- Co<sub>2</sub>Ni<sub>2</sub>Cu (P-3m1): LDA (remark: doubtful: it includes the strain energy of another functional's geometry) formation energy 0.01 eV/atom
- WMoRh2 (Pmm2), neutral W-on-Rh antisite (site 2 of 2), 32-atom cell, from the pure elements: r2SCAN formation energy 1.72 eV
- Li<sub>2</sub>TeF<sub>6</sub> (P-31m): PBEsol bulk modulus 55 GPa
- Cs<sub>4</sub>BeAs<sub>2</sub> (R-3m): LDA static dielectric constant 9.1
- Ti<sub>2</sub>MoC<sub>3</sub>(001) slab (Pnma), 4.6 Å film: HSE06 work function 4.20 eV
- Er<sub>2</sub>Zr<sub>2</sub>O<sub>7</sub> (C2/m): PBEsol largest spin moment on one atom 2.867 μB
- CoNi<sub>6</sub>Sb (P4/mmm): r2SCAN magnetic moment 0.59 μB/atom
- 8H-ZnS, vanadium on the Zn site (site 2 of 4), 1 in 24: PBEsol+DMFT largest lasting moment of a d shell in the paramagnet 2.862 μB, largest instantaneous moment of a d shell 2.974 μB
- Ti<sub>2</sub>Rh<sub>6</sub>B(111) slab (Fm-3m), 4.5 Å film: r2SCAN work function 5.03 eV
- C (P6/mmm), sheet, 1 layer: rMGGAC (remark: doubtful) work function 4.25 eV [observed: C (graphene, P63/mmc): work function = 4.34 eV (monolayer, film)]
- ZnGaNO (Pmc21), (010) surface, 5.6 Å film: LDA ionization potential 6.15 eV
- Mn<sub>2</sub>FeCo(100) slab (I-4m2), 5.2 Å film: PBEsol (remark: doubtful) surface energy 3.56 J/m2